DFT results

Formula & Symmetry & Case & Functional & Remark & ω_max(Γ) [cm-1] & experimental value \\
\hline
BaBiO6PbTa & Cm & - & DFT-PBEsol & without LO-TO splitting & 750 & - \\
MgNScZr2 & P4/mmm & at the lattice parameters of ScZr2ZnN & PET-OMat-S (machine-learned potential) & without LO-TO splitting & 576 & - \\
CuGdGe2Mn & I-4m2 & -3.6% isotropic strain within the (100) plane & SevenNet-l3i5 (machine-learned potential) & without LO-TO splitting & 237 & - \\
CaLaS2 & R-3m & - & DFT-PBEsol & without LO-TO splitting & 271 & - \\
N2ScY & Pmm2 & - & DFT-PBEsol & without LO-TO splitting & 611 & - \\
P4W & C2/m & - & PET-OMat-S (machine-learned potential) & without LO-TO splitting & 503 & - \\
RbK2P & Fm-3m & - & DFT-PBEsol & without LO-TO splitting & 136 & - \\
Ba2O6WZn & Fm-3m & +3.6% isotropic strain within the (110) plane & DFT-r2SCAN & without LO-TO splitting & 779 & unstrained Ba2O6WZn (Fm-3m): highest zone-centre phonon = 822 cm⁻¹ (powder, Raman) \\
AsBrS & P-1 & - & optB88-vdW & without LO-TO splitting & 318 & - \\
hcp V & P63/mmc & - & DFT-PBEsol & without LO-TO splitting & 338 & - \\
Bi2OSe2 & C2/m & - & rVV10 & without LO-TO splitting & 506 & - \\
CoCu2NPd & P4/mmm & - & DFT-PBEsol & without LO-TO splitting & 684 & - \\
AgAlCo2 & P3m1 & ε_[1-100] = +1%, uniaxial & EAM (force field) & without LO-TO splitting & 295 & - \\
Al3InP2Sb2 & R3m & +0.5% isotropic strain within the (0001) plane & DFT-r2SCAN & without LO-TO splitting & 431 & - \\
CdHg3S5Zn & R3m & at 0.5 GPa & DFT-r2SCAN & without LO-TO splitting & 325 & - \\
S2Ti & Pca2_1 & - & DFT-r2SCAN & without LO-TO splitting & 402 & - \\
Mg2Pb2SSe3 & P3m1 & at the lattice parameters of Mg2Hg2SSe3 & PET-OMAD-S (machine-learned potential) & without LO-TO splitting & 395 & - \\
La2MgY & P4mm & - & MACE-MPA-0 (machine-learned potential) & without LO-TO splitting & 197 & - \\
LaO8V2Y & I-4m2 & at 3 GPa & DFT-r2SCAN & without LO-TO splitting & 925 & - \\
Ba2SnO4 & Pbam & on the lattice of Ba2PtO4 & HSE12 & without LO-TO splitting & 620 & - \\
Al3CoRu2 & Cmmm & - & HISS & without LO-TO splitting & 411 & - \\
TaRuIrCu & Pmmm & - & SevenNet-l3i5 (machine-learned potential) & doubtful: it relaxed to a cell whose proportions differ from the given one's by over 8%; without LO-TO splitting & 194 & - \\
Hg4SeTe3 & Amm2 & - & PET-OMAD-S (machine-learned potential) & without LO-TO splitting & 150 & - \\
GeMgP2 & P-4m2 & -1.5% axial strain along [100] at fixed cross-section & DFT-PBEsol & without LO-TO splitting & 394 & - \\